First-principles data

DFT-PBE run on monoclinic ordered Ge0.75Si0.25O2 (P2) finished: mean atomic volume = 9.1 A^3/atom
GFN1-xTB (tight binding) run on NiAs-type AlAs (P63/mmc), at 4 GPa (remark: doubtful: it relaxed to a cell whose proportions differ from the given one's by over 8%) finished: mean atomic volume = 16.0 A^3/atom [experiment: AlAs (F-43m) at ambient pressure: volume 22.67 Å³/atom (diffraction)]
PET-MAD-S 1.6 (machine-learned potential) run on Cs4InNbBr12 (R-3m), -0.8% uniaxial strain along [11-20] finished: mean atomic volume = 35.7 A^3/atom
MACE-MPA-0 (machine-learned potential) run on cubic TiNbCo4 (F-43m) finished: mean atomic volume = 12.7 A^3/atom